orthorhombic GaITe [Pnma, orthorhombic] by HSE06 => theoretical band gap 2.3 eV
orthorhombic CrF<sub>8</sub>Sn [Cmmm, orthorhombic] by HSE06 => theoretical band gap 2.6 eV
orthorhombic Bi<sub>3</sub>Ir<sub>5</sub>Sb<sub>2</sub>Zr<sub>5</sub> [Imm2, orthorhombic], start: r²SCAN by GW (G₀W₀@r2SCAN) => theoretical band gap 1.3 eV
PaCl4F [P-1] by HSE06 => theoretical band gap 3.9 eV
Y3SbSe6 [Pm] by r2SCAN+rVV10 => theoretical band gap 1.3 eV
LiGeI3 [P3m1] by HSE06 => theoretical band gap 2.3 eV
monoclinic Sr<sub>2</sub>CmTaO<sub>6</sub> [P2<sub>1</sub>, monoclinic] by HSE06 => theoretical band gap 5.7 eV
tetragonal GaHf<sub>5</sub>Te<sub>2</sub> [I4/mcm, tetragonal] by r2SCAN+rVV10 => theoretical band gap 0.0 eV
trigonal B<sub>2</sub>Ga<sub>2</sub>Na<sub>2</sub>O<sub>7</sub> [P-31c, trigonal] by r2SCAN => theoretical band gap 4.3 eV
monoclinic CsGaSe<sub>3</sub> [P2<sub>1</sub>/c, monoclinic] by HSE06 => theoretical band gap 2.7 eV; vs measured: band gap = 2.17 eV (monoclinic, one-dimensional chains with diselenide units, powder, UV/vis diffuse reflectance)
monoclinic BBeCrO<sub>4</sub> [C2/m, monoclinic] by PBE => theoretical band gap 1.5 eV
LaNi2Si5 [P4mm] by r2SCAN => theoretical band gap 0.0 eV
monoclinic Ca<sub>2</sub>CrNbO<sub>6</sub> [P2<sub>1</sub>/c, monoclinic] by r2SCAN+U => theoretical band gap 0.7 eV
trigonal BrSe<sub>3</sub>Zr<sub>2</sub> [P-3m1, trigonal] by r2SCAN+rVV10 => theoretical band gap 0.0 eV
rhombohedral ClHMgO [R3m, rhombohedral] by HSE06 => theoretical band gap 5.8 eV
triclinic AlF<sub>2</sub>HO [P1, triclinic] by r2SCAN => theoretical band gap 6.9 eV
orthorhombic BeO<sub>4</sub>ScY [Pnma, orthorhombic] by HSE06 => theoretical band gap 6.1 eV
tetragonal LiO<sub>5</sub>Pb<sub>2</sub>Tc [I4mm, tetragonal] by HSE06 => theoretical band gap 2.3 eV
Fe3GaS6 [P1] by HSE06 => theoretical band gap 2.0 eV
tetragonal Co<sub>2</sub>MnSb<sub>2</sub>Ti [P-4m2, tetragonal] by PBE => theoretical band gap 0.0 eV
monoclinic AlO<sub>4</sub>W [C2/m, monoclinic] by HSE06 => theoretical band gap 2.3 eV
orthorhombic BiF<sub>3</sub> by r2SCAN => theoretical band gap 5.9 eV
Rb3As [Fm-3m] by HSE06 => theoretical band gap 1.1 eV
monoclinic AgAuSe<sub>3</sub> [P2<sub>1</sub>/m, monoclinic] by HSE06 => theoretical band gap 0.0 eV